Computed values

[LDA] WSSe, free-standing 2D crystal (remark: doubtful: it includes the strain energy of another functional's geometry): formation energy = -0.79 eV/atom
[GGA-PBEsol] ordered MgHf₀.₅Zr₀.₅O₃ (P4/mmm, No. 123): formation energy = -2.59 eV/atom
[PBE+D3(BJ)] tin dioxide (P6₂22, No. 180) (remark: doubtful: it includes the strain energy of another functional's geometry): formation energy = -1.27 eV/atom; vs expt.: SnO2 (tetragonal, P42/mnm): formation enthalpy = -580.7 kJ/mol (298 K)
[r²SCAN] SrTi₂SnS₆ (P4/mmm, No. 123) (remark: doubtful: it includes the strain energy of another functional's geometry): formation energy = -1.25 eV/atom
[LDA] AlBN₂ (R3, No. 146) (remark: doubtful: it includes the strain energy of another functional's geometry): formation energy = -1.20 eV/atom
[LDA] TiNbAl₄ (Amm2, No. 38): formation energy = -0.41 eV/atom
[GGA-PBEsol] TiCu (Pmma, No. 51) (remark: doubtful: it includes the strain energy of another functional's geometry): formation energy = -0.07 eV/atom; vs expt.: TiCu (P4/nmm): formation enthalpy = -19.2 kJ/mol, or -0.0995 eV/atom (powder, high-temperature calorimetry)
[PBE+D3] SnZnO₂ (P4mm, No. 99) (remark: doubtful: it includes the strain energy of another functional's geometry): formation energy = -1.15 eV/atom